DFT results

SnSiO₄ (space group Cmmm, No. 65) (+1.5% biaxial strain in the (010) plane) was studied in HSE06 hybrid DFT, where its calculated band-gap energy equals 3.29 eV.

Within r2SCAN meta-GGA, Na2ZnSiO4 (space group Pc) (-1.2% biaxial strain in the (001) plane) is found to have a calculated band-gap energy of 3.92 eV.

Zr3Si3N8 (space group Pm) was studied in HSE06@PBE, where its calculated lowest direct band-gap energy E_dir equals 3.284 eV.

Within DFT (PBEsol), Ga₂AlPAs₂ (space group Cm, No. 8) is found to have a reciprocal of the direction-averaged inverse hole effective mass of 0.190 m0.

InGaAl₂P₄ (space group P3m1, No. 156) was studied in DFT (PBEsol), where its conduction-band effective mass equals 0.16 m0.

Within r2SCAN+rVV10, PtFe (space group Pm3̄m, No. 221) (on the lattice of CoFe) is found to have a DOS within ~0.2 eV of EF of 0.869 states/eV per atom, a Fermi-surface average of vF of 4.504 10⁵ m/s, a spin polarization near the Fermi level of -79.52 % and a maximum atom-resolved spin moment of 2.926 μB. Measurements on unstrained PtFe (CuAuI type, P4/mmm) find an ordered moment of 2.8 μB (for Fe, 300 K, atomically ordered).

Within GW (G0W0 from PBE), anatase TiO2 (space group I41/amd) is found to have a calculated band-gap energy of 3.52 eV. In the lab, it shows a band gap of 3.21 eV (anatase).

Within DFT-LDA, Bi₅SbSe₃Te₃ (space group P3m1, No. 156) (remark: doubtful: the gap is so narrow that the bands may be crossed or inverted) is found to have a calculated lowest direct band-gap energy E_dir of 0.063 eV.

Within DFT-LDA, L11 PtCu (-1% biaxial strain in the (0001) plane) (remark: doubtful) is found to have a ΔE vs. the undeformed cell of 3.906 meV/atom.

Within DFT (PBEsol), HfO2 (space group P42/nmc) (-3% biaxial strain in the (001) plane) is found to have a calculated band-gap energy of 4.62 eV. Experimentally, unstrained HfO2 (amorphous) has a band gap of 5.7 eV (electron energy loss spectroscopy).

Within r2SCAN meta-GGA, TiNbCSi (space group R3m, No. 160) is found to have a DOS within ~0.2 eV of EF of 0.582 states/eV per atom and a Fermi-surface average of vF of 4.320 10⁵ m/s.

YMn₆Sn₆ (space group P6/mmm, No. 191) was studied in DFT (PBE), where its a equals 5.449 Å and its lattice parameter c equals 8.977 Å. When it is measured, a = 5.541, c = 9.023 Å (295 K, synchrotron powder diffraction).

Within r2SCAN meta-GGA, MgB₂C₂ (space group Pnnm, No. 58) is found to have a mean atomic volume of 9.2 Å3/atom.

A free-standing 2D crystal of InSb₃Te₆ was studied in HSE06@PBE (remark: doubtful), where its electron affinity χ equals 4.47 eV.

MnP-type NiSi (space group Pnma, No. 62) (-2% biaxial strain in the (010) plane) was studied in DFT (PBEsol) (remark: doubtful: the k-mesh, or the interpolation on it, may be too coarse), where its DOS within ~0.2 eV of EF equals 0.235 states/eV per atom.

Within SevenNet-0 (machine-learned potential), GdScTe2 (space group R-3m) is found to have a Voigt–Reuss–Hill shear modulus of 22.96 GPa, an E_VRH of 60.95 GPa, an elastic stiffness constant C11 of 95.10 GPa, an elastic stiffness constant C12 of 32.32 GPa, an elastic stiffness constant C13 of 51.96 GPa and an elastic stiffness constant C33 of 67.39 GPa.

Sr₂InTaO₆ (space group I4/m, No. 87) was studied in MACE-MPA-0 (machine-learned potential), where its mean atomic volume equals 13.9 Å3/atom. Experimentally, Sr2InTaO6 (I4/m) has a volume of 13.68 Å³/atom (diffraction).

Within DFT (PBE), α-AlPO₄ is found to have an a of 5.058 Å, a lattice parameter c of 11.18 Å, a ρ_calc of 2.453 g/cm^3, an average nearest-neighbor distance ⟨dNN⟩ of 1.585 Å, a min. P–1NN distance of 1.549 Å and a d_max from P to its first coordination shell of 1.551 Å. Experimentally, it has a = 4.92, c = 10.91 Å (C8, quartz type, form stable below 800 C) and a density of 2.56 g/cm³ (berlinite).

layered LiCoO₂ (space group R3̄m, No. 166) was studied in DFT (PBEsol) (remark: without LO-TO splitting), where its highest optical phonon frequency at Γ equals 586 cm⁻¹. Measurements on it find a highest zone-centre phonon of 594 cm⁻¹ (powder, Raman mapping).

hexagonal CdS (at 4 GPa) was studied in DFT (PBEsol) (remark: doubtful), where its low-frequency dielectric constant equals 8.9. Measurements on CdS (hexagonal, P63mc) at ambient pressure find a static permittivity of 8.9 (single crystal).

willemite-II Si3N4 (space group I-43d) (-1% biaxial strain in the (001) plane) was studied in DFT (PBEsol), where its calculated lowest direct band-gap energy E_dir equals 4.133 eV. When unstrained Si3N4 (γ, spinel, Fd-3m) is measured, the band gap is 5.05 eV (direct).

Within PBE0, BiIr₂NbS₈ (space group Pmn2₁, No. 31) (+1% biaxial strain in the (001) plane) (remark: doubtful: the step to a band edge, which was taken from another method's bands, may not hold here) is found to have a calculated band-gap energy of 1.38 eV.

Cd₃In₂ (space group P3̄m1, No. 164) (on the lattice of Au3In2) was studied in DFT (PBE), where its average nearest-neighbor distance ⟨dNN⟩ equals 2.819 Å and its average distance from the Cd site to its first coordination shell equals 2.998 Å.

Within PBE0, hexagonal CsCdBr₃ (+0.5% uniaxial strain along [0001]) is found to have a calculated band-gap energy of 4.66 eV. Experiment gives unstrained CsCdBr3 (P63/mmc) an optical gap of 4.1 eV (experimental value quoted from earlier work).